* 4H-SiC, +2.4% axial strain in the [1-100] direction: PBEsol (remark: without LO-TO splitting) maximum zone-center phonon frequency (no LO-TO splitting) 899 cm⁻¹; vs measured: unstrained SiC (3-layer polytype, F-43m): highest zone-centre phonon = 795 cm⁻¹ (Raman)
* orthorhombic Ti3NbSi8 (No. 38): BLYP formation energy per atom -0.3 eV/atom
* tetragonal CaPbZr2O6 (No. 123): SevenNet-0 (machine-learned potential) formation energy per atom -2.8 eV/atom
* orthorhombic HfZrO4 (No. 59): PET-OMAD-S+D3(BJ) (machine-learned potential) cell volume per atom 11 A^3/atom